Simulation summary

- (112)-oriented Tm<sub>2</sub>Hg surface (No. 62): r2SCAN+rVV10 surface energy γ 1.50 J/m²
- Ca<sub>2</sub>FeN<sub>2</sub> (No. 12): DFT-r2SCAN density ρ 3.49 g/cc, energy above the convex hull of competing phases -27 meV/atom, cohesion energy 4.58 eV/atom
- AgCu<sub>2</sub>SbS<sub>4</sub> (No. 121): r2SCAN+rVV10 density ρ 4.90 g/cc, energy above the convex hull of competing phases 27 meV/atom, cohesion energy 3.57 eV/atom
- Sc<sub>3</sub>Zr<sub>2</sub>N<sub>4</sub> (No. 12), spin-orbit: if heavy: DFT-r2SCAN line resistivity at 8 nm linewidth and 300 K (square cross-section, r2SCAN with any spin-orbit coupling correction) 32.3 μΩ cm
- chromium vanadate (CrVO<sub>4</sub>) (No. 12): r2SCAN+U volume per atom 11.3 A^3/atom [experiment: CrVO4 (Cmcm): volume = 11.38 Å³/atom (diffraction)]
- RbGa<sub>7</sub> (No. 166): DFT-r2SCAN heat of formation -0.15 eV/atom
- Hf3ZrO8 (P1): HSE06, on the structure from r2SCAN high-frequency dielectric constant (HSE06) 4.49
- Sr<sub>3</sub>Rh<sub>2</sub> (No. 148): DFT-r2SCAN density ρ 5.29 g/cc, energy above the convex hull of competing phases 61 meV/atom, cohesion energy 3.41 eV/atom, density of states at the Fermi energy 0.58 per eV per atom
- Ti<sub>3</sub>V<sub>2</sub>O<sub>9</sub> (No. 15): r2SCAN+U calculated minimum vertical gap between the valence and conduction bands 1.17 eV
- cobalt metaphosphate (CoP<sub>2</sub>O<sub>6</sub>) (No. 15): r2SCAN+U phonon mean free path at 50% cumulative lattice thermal conductivity at room temperature (BTE, r2SCAN+U) 5.8 nm, four-phonon contribution to the total scattering rate of heat-carrying phonons at room temperature (BTE, r2SCAN+U) 32.1 %
- ScSb<sub>3</sub>Te<sub>6</sub> (No. 166): a photodiode's simulation (drift-diffusion, with HSE06's gap and AMSET on r2SCAN's bands) photodiode cut-off frequency 7.22 GHz, bandwidth-efficiency product 7.22 GHz, saturation current density J<sub>sat</sub> 1758.4 A/cm², photodiode quantum efficiency (QE) at 580 nm 100 %
- Pr<sub>4</sub>Co<sub>2</sub>Sn<sub>5</sub> (No. 12): DFT-r2SCAN (remark: 4f moments left out) highest magnetic moment on any atom 1.51 Bohr magnetons, magnetisation μ<sub>0M</sub> 0.00 T, spin polarization ratio at the Fermi energy (absolute value) 0.00 %, magnetic energy difference ΔE = E<sub>other</sub> − E<sub>FM</sub> (lowest-energy other order) -16 meV per magnetic atom
- Mn<sub>2</sub>Pd<sub>4</sub>InSb (No. 123): r2SCAN, from the optical spectrum Drude plasma frequency 5.89 eV
- ScV<sub>2</sub>O<sub>6</sub> (No. 8): r2SCAN+U with independent particles and r2SCAN+U's gap, at long wavelengths static birefringence Δn (IPA) 0.063, zero-frequency IPA refractive index n(0) 2.32
- Rh<sub>3</sub>ZnAl<sub>2</sub> (No. 123): DFT-r2SCAN volume per atom 13.2 A^3/atom
- La5Bi4Se (Immm), (010) surface: DFT-PBEsol vacuum work function 3.49 eV